PW91 run on InGa4AlP6 in P1, neutral Ga-on-P antisite (site 2 of 6), 24-atom cell finished: theoretical maximum gap around the Fermi energy = 0.439 eV, theoretical energy gap between occupied and unoccupied states = 0.000 eV
DFT-PBE run on MgCd2SeTe2 in P3m1, Br_Se, 1-in-4 replacement finished: theoretical maximum gap around the Fermi energy = 0.450 eV, theoretical energy gap between occupied and unoccupied states = 0.000 eV
RPBE run on Al5GaN6 in P31m, Cd substituting for Al (site 2 of 2), 20% Cd finished: theoretical maximum gap around the Fermi energy = 2.463 eV, theoretical energy gap between occupied and unoccupied states = 0.000 eV
RPBE run on SrBr2 (strontium bromide) in Pnma finished: theoretical maximum gap around the Fermi energy = 4.965 eV, theoretical energy gap between occupied and unoccupied states = 4.965 eV
r2SCAN0 run on HfZr2TiO8 in P-42m, neutral O interstitial, 24-atom cell finished: theoretical maximum gap around the Fermi energy = 5.854 eV, theoretical energy gap between occupied and unoccupied states = 5.854 eV
DFT-PBE run on LiNO3 (lithium nitrate) in R-3c, neutral N_i, 30-atom simulation cell finished: theoretical maximum gap around the Fermi energy = 1.227 eV, theoretical energy gap between occupied and unoccupied states = 0.764 eV
DFT-PBE run on Y3ScO6 in R3 finished: theoretical maximum gap around the Fermi energy = 4.610 eV, theoretical energy gap between occupied and unoccupied states = 4.610 eV
revPBE run on GeSiN2O in Cm, Bi_Ge, 25% Bi-doped finished: theoretical maximum gap around the Fermi energy = 2.419 eV, theoretical energy gap between occupied and unoccupied states = 0.304 eV
DFT-PBE run on ZnGa2Se4 (zinc gallium selenide) in I-4, In_Zn, biaxial ε∥ = +3% on (001), doping level 1/5 finished: theoretical maximum gap around the Fermi energy = 1.100 eV, theoretical energy gap between occupied and unoccupied states = 0.000 eV; vs experiment: undoped ZnGa2Se4 (defect chalcopyrite, I-4): band gap 2.2 eV (298 K, approximate)
RPBE+D3 run on BiSb3Te6 in Cm, Cd_Sb (site 3 of 3), 1-in-9 replacement finished: theoretical maximum gap around the Fermi energy = 0.390 eV, theoretical energy gap between occupied and unoccupied states = 0.000 eV; vs experiment: undoped BiSb3Te6 (alloy, R-3m): band gap 0.17 eV (FTIR absorption edge)
RPBE run on Pb2Sn4S3Se3 in Pm, neutral V_Sn (site 1 of 4), 24-atom simulation cell finished: theoretical maximum gap around the Fermi energy = 0.396 eV, theoretical energy gap between occupied and unoccupied states = 0.000 eV
DFT-HSE06 run on PtTe2 (platinum ditelluride), 2D sheet finished: theoretical maximum gap around the Fermi energy = 1.237 eV, theoretical energy gap between occupied and unoccupied states = 1.237 eV
LAK run on Sn3GeSi2N8 in Pm finished: theoretical maximum gap around the Fermi energy = 1.989 eV, theoretical energy gap between occupied and unoccupied states = 1.989 eV
DFT-r2SCAN run on RbO3Cl in R3m finished: theoretical maximum gap around the Fermi energy = 5.843 eV, theoretical energy gap between occupied and unoccupied states = 5.843 eV
DFT-PBE run on Cs2Rb2Cl3Br in Pmm2, Te substituting for Cl (next to 4 Br, 2 Cl, 4 Cs and 4 Rb), under +0.8% of biaxial strain in the (100) plane ({110} on the underlying tetragonal axes), 8.33% Te finished: theoretical maximum gap around the Fermi energy = 2.976 eV, theoretical energy gap between occupied and unoccupied states = 0.141 eV
r2SCAN+D4 run on Ga2AlAs2Sb in P3m1 finished: theoretical maximum gap around the Fermi energy = 0.310 eV, theoretical energy gap between occupied and unoccupied states = 0.310 eV
DFT-HSE06 run on LiHS (lithium hydrosulfide) in Pcca, neutral V_S (site 2 of 2), 48-atom simulation cell finished: theoretical maximum gap around the Fermi energy = 4.842 eV, theoretical energy gap between occupied and unoccupied states = 4.842 eV
DFT-PBE run on GeSi2N4 in Cc finished: theoretical maximum gap around the Fermi energy = 3.220 eV, theoretical energy gap between occupied and unoccupied states = 3.220 eV
GFN1-xTB (tight binding) run on rock-salt AgCl in Fm-3m, Cd substituting for Ag, 1 in 16 finished: theoretical maximum gap around the Fermi energy = 1.931 eV, theoretical energy gap between occupied and unoccupied states = 0.000 eV; vs experiment: undoped AgCl (Fm-3m): band gap 3.2 eV (298 K)
AM05 run on KLaTi2O6 in Cm, In substituting for Ti (site 2 of 2), 1 in 6 finished: theoretical maximum gap around the Fermi energy = 2.438 eV, theoretical energy gap between occupied and unoccupied states = 0.000 eV
DFT-HSE06 run on manganese aluminate spinel in Fd-3m, neutral V_Al, 28-atom simulation cell finished: theoretical maximum gap around the Fermi energy = 2.641 eV, theoretical energy gap between occupied and unoccupied states = 0.000 eV
DFT (LDA) run on Sn2S3Se in P3m1 finished: theoretical maximum gap around the Fermi energy = 0.543 eV, theoretical energy gap between occupied and unoccupied states = 0.543 eV
DFT-HSE06 run on cubic potassium tantalate, N_O, 16.7% N-doped finished: theoretical maximum gap around the Fermi energy = 0.808 eV, theoretical energy gap between occupied and unoccupied states = 0.000 eV, cell spin magnetic moment = 1 μ_B, largest local spin magnetic moment μ_spin = 0.613 μ_B; vs experiment: undoped KTaO3 (perovskite, Pm-3m): band gap 3.5 eV
DFT-PBEsol run on Sc2O3 (scandium oxide) in C2/m finished: theoretical maximum gap around the Fermi energy = 3.814 eV, theoretical energy gap between occupied and unoccupied states = 3.814 eV; vs experiment: Sc2O3 (Ia-3): band gap 5.7 eV